Calculated properties

- YAlO3 (space group Imma), -1% uniaxial strain along [100]: SCAN+rVV10 volume per atom 10.0 Å^3/atom; vs expt.: unstrained YAlO3 (P63/mmc): volume 12.34 Å³/atom (diffraction)
- FeIr7 (space group Fm-3m), at 15 GPa: AM05 (remark: not the ground state) volume per atom 13.1 Å^3/atom
- Hg4SSeTe2 (space group Amm2): mBEEF volume per atom 31.3 Å^3/atom
- Ba4BiAsO8 (space group Cmmm), ε_[100] = +0.75%, uniaxial: HISS+SOC volume per atom 16.5 Å^3/atom
- Ru2PtNi (space group Pmm2): DFT-r2SCAN volume per atom 13.3 Å^3/atom
- TiSi3C4 (space group P3m1), at 7.5 GPa: PET-OMAD-S (machine-learned potential) volume per atom 10.6 Å^3/atom
- RbMoSeO6 (space group P312), ε_[11-20] = +1%, uniaxial: DFT-PBEsol volume per atom 15.8 Å^3/atom
- Ti2Ni2Ga (space group Cmmm): DFT-PBEsol volume per atom 13.5 Å^3/atom
- Rb2AlF6 (space group P-3m1): DFT-HSE06 volume per atom 16.2 Å^3/atom
- Hf2ZnN (space group R-3m), +1.2% equibiaxial strain in (0001): MS-B86bl volume per atom 15.5 Å^3/atom
- YLaCu (space group Cmcm): WC volume per atom 25.9 Å^3/atom
- NaCuS (space group P-6m2): SG4 volume per atom 17.8 Å^3/atom
- HfSeTe (space group P3m1), +3% equibiaxial strain in (0001): SCAN+rVV10 volume per atom 29.1 Å^3/atom
- SbAlO2S (space group P4mm): HISS volume per atom 14.4 Å^3/atom
- AlB2P3 (space group P3m1): DFT-r2SCAN volume per atom 14.4 Å^3/atom
- In4NP2As (space group R3m), at 6 GPa: DFT-r2SCAN volume per atom 22.1 Å^3/atom